First-principles data

[r²SCAN] Zr4TaC4 [I4/m, tetragonal]: density of states within about 0.2 eV of the Fermi level = 0.454 states/eV per atom
[DFT-LDA] Sc2ZrO [Cmmm, orthorhombic]: density of states within about 0.4 eV of the Fermi level = 0.940 states/eV per atom
[r²SCAN+D3(BJ)] Sc3Pd2Zn3 (10-10) [P-62m, hexagonal], 6.0 Å thick film (remark: doubtful): density of states within about 0.2 eV of the Fermi level = 0.884 states/eV per atom
[HSE06@PBE] Cs4Te3Se3 [P1, triclinic]: computed band gap = 1.40 eV
[GGA-PBEsol] FeGa2Al6, (10-10) film, about 12 Å thick (on the ordered crystal's own axes), with Tl for the outermost Al: mean distance to the nearest neighbour = 2.538 Å, height between the outermost atoms = 12.05 Å, distance from a replaced site to the nearest atom of the rest of the film = 3.004 Å
[GGA-PBEsol] Cu3VSSe3 [R3m]: mean electron effective mass = 1.50 electron masses
[GW (G0W0@r²SCAN)] Cd4ZnSeTe4 [Cm, monoclinic], neutral Te vacancy defect (site 1 of 4), calculated in a cell of 30 atoms: computed widest gap near the Fermi level = 1.468 eV, computed gap between filled and empty levels = 1.468 eV
[DFT-LDA] CuS [F-43m, cubic]: volume = 16.6 Å³ per atom [expt.: CuS (P63/mmc): volume = 17.01 Å³/atom (diffraction)]
[MACE-MPA-0 (machine-learned potential)] Mo2Ir3Pt3 [Pm, monoclinic]: bulk modulus = 324 GPa
[r²SCAN+rVV10] Ca2TiO4 [Fddd, orthorhombic], neutral Ca vacancy defect, relative to the pure elements, supercell of 28 atoms (remark: doubtful: it includes the strain energy of another functional's geometry): formation energy = 10.39 eV
[SevenNet-0 (machine-learned potential)] Cu2InSn [Pmmn, orthorhombic] (remark: without LO-TO splitting): highest zone-center phonon frequency = 218 cm⁻¹
[GGA-PBEsol] AsP, Ge substituting for As in a sheet, 6.25% Ge: ionization potential = 5.35 eV
[LDA+U] Sc2VAsO8 [I-4m2]: mean electron effective mass = 1.75 electron masses
[HSE] LaPd4Zn [Cmmm, orthorhombic]: density of states within about 0.4 eV of the Fermi level = 0.264 states/eV per atom
[PBEsol+DMFT] CoAg [P-3m1, trigonal], Au incorporated on the Ag sublattice (site 3 of 3), Au doping level: 16.7%: largest lasting moment of a d shell in the paramagnet = 1.524 μB, largest instantaneous moment of a d shell = 1.835 μB
[r²SCAN] Co3CuNi4 [P2/m, monoclinic]: density of states within about 0.4 eV of the Fermi level = 0.924 states/eV per atom, spin polarisation near the Fermi level = -70.19 %, largest spin moment on one atom = 1.929 μB
[r²SCAN] Y5Sc3C2N2S4 [Cm]: mean distance from Y to its 6 nearest neighbours = 2.594 Å, mean distance from Sc to its 6 nearest neighbours = 2.568 Å
[PET-OMat-S (machine-learned potential)] IrRhCoCu [P3m1, trigonal]: bulk modulus = 202 GPa
[HSE] Pd5Se [C2/m], (010) surface, 6.5 Å film: density of states within about 0.2 eV of the Fermi level = 0.471 states/eV per atom
[GGA-PBEsol] AuGeAs2 [I-42d, tetragonal], Cu incorporated on the Au sublattice, 1 of 8 replaced: density of states within about 0.4 eV of the Fermi level = 0.411 states/eV per atom
[GGA-PBEsol] Ti2NAs [P6_3/mmc, hexagonal], Bi incorporated on the Ti sublattice, 1 of 16 replaced: substitution energy = 7.00 eV
[r²SCAN] Ti2Ni [Cmcm], (010) surface, 8.6 Å film: surface energy = 2.35 J/m²
[vdW-DF2] Cd2Zn2Se3Te [Pm, monoclinic], Tl incorporated on the Cd sublattice (next to 4 Se), Tl doping level: 12.5%: net spin moment of the cell = 0.926 μB, largest spin moment on one atom = 0.156 μB
[GGA-PBEsol] Ru4IrNiAl6 [P4mm, tetragonal], neutral Al vacancy defect (site 5 of 6), relative to the pure elements, supercell of 48 atoms: formation energy = 4.59 eV